First-principles data

Li3As [P6/mmm, #191] | PBE | unit-cell parameter a 4.516 angstrom | c 4.909 angstrom
Co2LiO4 [Imma, #74] | r2SCAN | average DOS within approximately ±0.4 eV of the Fermi level 0.244 states/eV per atom | maximum spin magnetic moment on a single atom 2.752 Bohr magnetons
SnCuO2 [P4mm, #99], 2D sheet, number of layers: 2 | PBE+D3(BJ) | mean distance to the closest neighbouring atom 2.025 angstrom | vertical distance between the top and bottom atoms 5.881 angstrom | mean interlayer d-spacing 4.328 angstrom
(1 1 0) rock-salt SnSe surface [Fm-3m, #225], 12.6 Å thin film | PBEsol | E_vac − E_VBM 4.41 eV; vs experiment: SnSe (orthorhombic (GeS-type, Pnma)): ionisation energy = 4.92 eV ((100) face, XPS secondary cut-off)
Ga2InP2Sb [P3m1, #156], neutral antimony vacancy (VSb), 24-atom supercell | PBEsol | average outward displacement of the defect's nearest neighbors -0.311 angstrom | max. displacement of host atoms 0.572 angstrom
ordered Mg0.5Zn0.5O [R-3m, #166], neutral zinc vacancy (VZn), 32-atom supercell | r2SCAN | average outward displacement of the defect's nearest neighbors 0.109 angstrom | max. displacement of host atoms 0.137 angstrom
(1 1 0) half-Heusler PtYSb surface, 13.8 Å thin film | PBEsol | surface energy per unit area 1.32 J m-2
(1 1 0) Ru3NbTa2 surface [P4/mmm, #123], 4.3 Å thin film | PW91 | work function φ 4.09 eV
(11-20) ordered InP0.5Sb0.5 surface [R-3m, #166], 8.0 Å thin film | r2SCAN | work function φ 4.17 eV
ScAl2Ga3As6 [P31m], Mg substituting for Al, 1 in 6 | PBEsol | unit-cell parameter a 7.041 angstrom | c 6.720 angstrom | doped-site bond distance d_avg, averaged over the 4 nearest neighbours 2.575 angstrom | relative change in mean atomic volume 0.757 %
BiSb3Se2Te4 [Cm], (010) surface, 4.2 Å film | PBE | calculated direct band gap 1.670 eV
(1 0 0) ZnLiPS4 surface [I-4, #82], 8.6 Å thin film | PBE | E_vac − E_VBM 6.04 eV
(0 0 1) B20 NiSi surface [P2_13, #198], 6.7 Å thin film | r2SCAN (remark: doubtful: it includes the strain energy of another functional's geometry) | surface energy per unit area 0.98 J m-2
PbGeSi [Cm, #8] | MACE-MPA-0 (machine-learned potential) | Hill-averaged shear modulus GH 16.06 GPa | polycrystalline Young's modulus (Hill) 43.19 GPa | highest Γ-point phonon frequency of the simulation cell 346.7 cm-1 | Poisson's ratio (Voigt–Reuss–Hill average) 0.345 | longitudinal acoustic velocity (polycrystalline average) 3.314 km s⁻¹ | transverse wave speed cT in a polycrystalline solid 1.614 km s⁻¹
Ga2InAs3 [P1, #1], neutral gallium vacancy (VGa) (site 2 of 4), 24-atom supercell, referenced to the pure elements | PBE+D3(BJ) (remark: doubtful: it includes the strain energy of another functional's geometry) | defect formation energy 2.50 eV
ordered Al0.25In0.75P0.25As0.5Sb0.25 [Pm, #6] | PBE | density 4.873 g cm⁻³ | mean distance to the closest neighbouring atom 2.569 angstrom | unit-cell parameter a 6.114 angstrom | b-axis lattice constant 4.321 angstrom | c 8.694 angstrom | lattice angle β of the conventional cell 90.28 °
ordered Sn0.2Si0.1Ge0.7 [Cm, #8] | GFN1-xTB (tight binding) | enthalpy of mixing ΔH_mix from the C2/m end members SnGe4 and SnSi4 -25.76 meV/atom
rutile VO2, neutral hydrogen interstitial (H_i), 24-atom supercell, O-rich conditions | PBEsol | defect formation energy -0.33 eV
(1 1 0) CdPb4Te5 surface [I4/m, #87], 14.2 Å thin film | HSE06 | E_vac − E_VBM 4.86 eV
Zr5HfN6 [Pmmm, #47], oxygen atom occupying a nitrogen lattice site (ON) (site 4 of 4), 1/12 substitution | PBEsol | average DOS within approximately ±0.4 eV of the Fermi level 0.321 states/eV per atom
(0 1 0) ordered Hf0.5Ti0.5S2 surface [Pc, #7], 17.9 Å thin film | PBE | calculated band gap 0.49 eV
GaTlS2 [P3m1, #156] | PET-MAD-S 1.6+D3(BJ) (machine-learned potential) | E_form -0.51 eV/atom
(0 1 0) NbHf4C3N2 surface [Imm2, #44], 9.0 Å thin film | r2SCAN | mean distance to the closest neighbouring atom 2.182 angstrom | separation of the film's two opposite outermost atomic planes 6.883 angstrom | shortest interatomic contact 2.039 angstrom
SnGeSe4 [P2/m], sheet, 1 layer | LDA | calculated band gap 0.19 eV
(10-10) AlInO3 surface [P6_3/mmc, #194], 11.3 Å thin film | MACE-MPA-0 (machine-learned potential) | surface energy per unit area 0.91 J m-2
HfSSe [P2_1/m, #11] | PBE+D3(BJ) | average volume per atom 23.0 Å3/atom
BiSbTe3 [P21/m], sheet, 1 layer | RPBE+D3(BJ) | E_vac − E_CBM 4.15 eV
FeB-type TiSi, indium atom occupying a silicon lattice site (InSi), 1/16 substitution | RPBE (remark: doubtful: it includes the strain energy of another functional's geometry) | substitution energy E_sub 2.44 eV
EuO [Fm-3m] | MACE-MPA-0 (machine-learned potential) | Hill-averaged shear modulus GH 61.93 GPa | polycrystalline Young's modulus (Hill) 153.5 GPa | second-order elastic constant C11 184.7 GPa | second-order elastic constant C12 54.74 GPa | second-order elastic constant C44 59.99 GPa | Poisson's ratio (Voigt–Reuss–Hill average) 0.239; vs experiment: C11 = 192 GPa (single crystal, 78 K, ultrasonic velocities), C12 = 42.5 GPa (single crystal, 78 K, ultrasonic velocities), C44 = 54.2 GPa (78 K)
BaNCSCl [P21/m], (010) surface, 6.9 Å film | PBE0@PBE | E_vac − E_CBM 0.78 eV
AuCuSn2 [Imm2], (010) surface, 16.0 Å film | PBE | work function φ 4.42 eV
Hf2ZrC3 [P-3m1], (10-10) surface, 8.5 Å film | r²SCAN+SOC | work function φ 3.93 eV